First-principles data

## D022 Al<sub>3</sub>Ti
DFT-LDA results
volume: 15.1 Å³ per atom

## YAgSb2 (P4/nmm)
DFT (PBE) results
calculated band gap: 0.00 eV

## RuTiO<sub>4</sub> (Pmn2<sub>1</sub>)
DFT (PBEsol) results
energy of formation: -2.09 eV per atom

## AlOCl (Pmmn), +2% [100] uniaxial strain
GW (G0W0 from PBE) results
calculated smallest direct gap: 8.562 eV

## Zn<sub>2</sub>MgO<sub>3</sub> (R3), (0001) in-plane biaxial strain of +2.4%
DFT (PBEsol) results
strain normal to the (0001) plane: -2.905 %

## L10 FeNi, +1% biaxial strain in (001), no Poisson relaxation
PET-OMat-S (machine-learned potential) results
lowest optical phonon at the zone centre (negative if imaginary): 198.0 cm⁻¹

## TiSiC<sub>2</sub> (P6<sub>3</sub>mc), (0001) in-plane biaxial strain of +3%
DFT (PBEsol) results
energy relative to the unstrained cell: 19.04 meV/atom
mean in-plane stress, positive in tension: 8.871 GPa

## V<sub>2</sub>CrScO<sub>8</sub> (C2/m)
PBE+U results
volume: 12.9 Å³ per atom

## WMoN2 (P-3m1), +1% biaxial strain in the (10-10) plane
DFT (PBEsol) results
volume: 10.0 Å³ per atom

## NbTiCN (R3m)
DFT (PBEsol) results
density of states within about 0.2 eV of the Fermi level: 0.338 states/eV per atom
mean Fermi velocity: 6.414 10⁵ m/s

## MoTi3V2N6 (Pmm2)
WC results
density of states within about 0.4 eV of the Fermi level: 0.600 states/eV per atom

## AlInO<sub>3</sub> (C2/m)
DFT (PBE) results
energy of formation: -2.13 eV per atom

## Cu2SnS3 (Cc)
r2SCAN meta-GGA results
lattice constant a: 6.642 Å
lattice constant b: 11.50 Å
lattice constant c: 6.664 Å
density: 4.739 g/cm³
mean distance to the nearest neighbour: 2.313 Å
β of the conventional cell: 109.7 °
experiment: a = 6.65, b = 11.53, c = 6.66 Å (powder, on the paper's own axes), density 4.708 g/cm³ (monoclinic, single crystal, X-ray density)

## Cu<sub>5</sub>Au<sub>3</sub>O<sub>4</sub> (C2)
SevenNet-l3i5 (machine-learned potential) results
shear modulus (Hill average): 5.40 GPa
Young's modulus (Hill average): 15.88 GPa

## AlBN2 (P-6m2)
rev-vdW-DF2 results
volume: 12.4 Å³ per atom

## TiNi4Al (F-43m), -0.8% biaxial strain in the (001) plane
CHGNet 0.3.0 (machine-learned potential) results
volume: 12.1 Å³ per atom